Simulation summary

Q: What does r²SCAN give for rhombohedral O2RbSc [R-3m, rhombohedral]?
A: The net magnetization is 0.0 μB per atom.

Task: estimate the r²SCAN result for orthorhombic La3Pt4Zn4 [Immm, orthorhombic].
Answer: crystallographic density Dx 10.78 g/cm^3, decomposition energy ΔEd (compound minus competing phases) -21 meV/atom, E_coh 4.63 eV per atom and DOS at the Fermi level 0.49 per eV per atom

Q: What does r²SCAN give for cubic As7Ga8Sb [F-43m, cubic]?
A: The cell volume per atom is 23 Å³ per atom.

Q: What does r²SCAN give for tetragonal Li2O4SnZn [I-4m2, tetragonal]?
A: The net magnetization is 0.0 μB per atom.

Task: estimate the r²SCAN result for a (001)-oriented surface of MnP-type GePt [Pnma, orthorhombic].
Answer: surface energy σ 1.1 J/m²

Task: estimate the r²SCAN result for interstitial O in Ti4MoIr3 [I4/mmm] (remark: sensitive to the k-mesh).
Answer: E_bind (single O interstitial) 2.12 eV

Q: What does HSE give for orthorhombic Ca2In2O5 [Pnma, orthorhombic]?
A: The calculated Eg^dir is 2.68 eV and the calculated energy gap including spin-orbit interaction is 2.67 eV.

Task: estimate the r²SCAN result for monoclinic CoHf2P [P2_1/m, monoclinic].
Answer: cell volume per atom 16 Å³ per atom

Q: What does r²SCAN give for the (112) surface of D022-TiGa3 [I4/mmm] (remark: on (112), C next to Ga, O to Ti)?
A: The kinetic barrier to dissociative adsorption of CO2 gas with the r2SCAN meta-GGA is 0.059 eV, the r²SCAN barrier height ΔE‡ for dissociating adsorbed CO2 is 0.53 eV, the r2SCAN transition-state energy for CO2 dissociation is 0.06 eV and the r2SCAN energy of CO2 fragments coadsorbed on neighboring sites is -0.07 eV.

Q: What does r²SCAN give for a (100)-oriented surface of monoclinic GeIr2Ni8 [C2/m, monoclinic]?
A: The work function is 4.7 eV.

Q: What does r²SCAN+D4 give for trigonal HfMo2O8 [P-31c, trigonal]?
A: The formation enthalpy is -2.6 eV per atom.

Q: What does r²SCAN+rVV10 give for Ag2CdGeS4 [Pmn21]?
A: The calculated E_gap is 1.1 eV.
When Ag2CdGeS4 (Pna21) is measured, the band gap is 2.32 eV (UV/vis/NIR diffuse reflectance).

Q: What does r²SCAN give for a (101)-oriented surface of L10 GaTi (slab: large)?
A: The sulfur adsorption energy calculated with the r²SCAN functional is -2.59 eV.

Task: estimate the r²SCAN result for trigonal Al2CoF9 [P-3m1, trigonal].
Answer: crystallographic density Dx 3.18 g/cm^3, decomposition energy ΔEd (compound minus competing phases) 39 meV/atom and E_coh 4.91 eV per atom

Task: estimate the r²SCAN+rVV10 result for pyrochlore Lu2O7Sn2.
Answer: crystallographic density Dx 8.57 g/cm^3, decomposition energy ΔEd (compound minus competing phases) -25 meV/atom and E_coh 6.15 eV per atom

Q: What does r²SCAN give for B20 NiSi?
A: The incompressibility is 204 GPa.
Measurements on NiSi (P213) find a bulk modulus of 161 GPa (powder, diamond anvil cell XRD at room temperature).